Task: estimate the DFT-PBEsol result for CoPt [Pm-3m].
Answer: magnetic moment 1.14 μB/atom
In experiments on CoPt (tetragonal, P4/mmm), the saturation moment per atom is 1.18 μB.

Q: What does DFT-PBE give for Na5NiSO2 [P4/mmm]?
A: The magnetic moment is 0.11 μB/atom.

Task: estimate the DFT (LDA) result for H2NiO2 [P-3m1] (started as C2/m).
Answer: magnetic moment 0.40 μB/atom

Task: estimate the DFT-r2SCAN result for NaLiV4O8 [P-1].
Answer: magnetic moment 0.43 μB/atom

Task: estimate the DFT-PBE result for CrVSe2Te2 [P-6m2] (+3% biaxial strain in the (0001) plane).
Answer: magnetic moment 0.49 μB/atom

Q: What does SCAN give for MnAl2O4 [Fd-3m] (on the lattice of MnV2O4)?
A: The magnetic moment is 0.71 μB/atom.

Q: What does SCAN give for Fe3NiB4 [Pmn21]?
A: The magnetic moment is 0.53 μB/atom.

Task: estimate the PBE+U result for GdPt2Sn2 [P4/nmm].
Answer: magnetic moment 0.00 μB/atom

Task: estimate the DFT-PBE result for MgMn6Ga3As3 [P-6m2].
Answer: magnetic moment 0.97 μB/atom

Task: estimate the DFT-r2SCAN result for ErReAg4 [F-43m].
Answer: magnetic moment 0.92 μB/atom

Task: estimate the DFT-PBEsol result for NiFe [Pmmn] (+1% biaxial strain in the (001) plane).
Answer: magnetic moment 1.57 μB/atom
As measured, unstrained Fe0.5Ni0.5 (alloy, Fm-3m) has a saturation moment per atom of 1.65 μB (magnetisation).

Q: What does DFT-r2SCAN give for MnTe [Cmcm]?
A: The magnetic moment is 0.00 μB/atom.

Q: What does DFT-HSE06 give for BaSrRu2O6 [Imm2] (+2% biaxial strain in the (001) plane, other dimensions held)?
A: The magnetic moment is 0.40 μB/atom.

Q: What does DFT-PBE give for MnFeNi6 [P4/mmm] (+1.5% biaxial strain in the (001) plane, other dimensions held)?
A: The magnetic moment is 1.25 μB/atom.

Task: estimate the DFT-PBE result for IrCo3 [P-6m2] (-2% biaxial strain in the (0001) plane).
Answer: magnetic moment 1.24 μB/atom

Task: estimate the vdW-DF-cx result for tetragonal SrRuO3 [I4/mcm] (+1.2% biaxial strain in the (001) plane).
Answer: magnetic moment 0.30 μB/atom
Experimentally, unstrained SrRuO3 (orthorhombic distorted perovskite (GdFeO3 type), Pnma) has a saturation moment per atom of 0.28 μB (high-field magnetization).